Computed values

When orthorhombic NaHSe (sodium hydroselenide) (Pmn21, no. 31) is calculated with r²SCAN, the volume is 19.4 Å³ per atom.

We ran r²SCAN on monoclinic AsIn4Li12P7 (C2, no. 5) and found that its volume is 18.3 Å³ per atom.

We ran r²SCAN on orthorhombic Li4SiS4 (lithium orthothiosilicate) (Pnma, no. 62) and found that its volume is 18.1 Å³ per atom.

We ran r²SCAN on rhombohedral N2NaNb (R-3m, no. 166) and found that its volume is 11.9 Å³ per atom.

We ran r2SCAN+rVV10 on triclinic AlBaBeI7 (P1, no. 1) and found that its volume is 41.8 Å³ per atom.

We ran r²SCAN on tetragonal Cd2MgPd2 (I4/mmm, no. 139) and found that its volume is 17.3 Å³ per atom.

When Li4SrSb2 (P63/mmc) is calculated with r²SCAN, the volume is 23.4 Å³ per atom.

We ran r2SCAN+rVV10 on cubic H6LaNaRh (F-43m, no. 216) and found that its volume is 10.7 Å³ per atom.

We ran r²SCAN on cubic Cs2ZrF6 (caesium hexafluorozirconate) (Fm-3m, no. 225) and found that its volume is 21.9 Å³ per atom. In the lab, Cs2ZrF6 (P-3m1) shows a volume of 19.81 Å³/atom (diffraction).

When monoclinic BiO8P2Sb (Pm, no. 6) is calculated with r²SCAN, the volume is 13.7 Å³ per atom.

We ran r2SCAN+rVV10 on rhombohedral Pd3Te2 (R32, no. 155) and found that its volume is 21.1 Å³ per atom.

We ran r²SCAN on rhombohedral In3Li3O12W2 (R3, no. 146) and found that its volume is 11.2 Å³ per atom.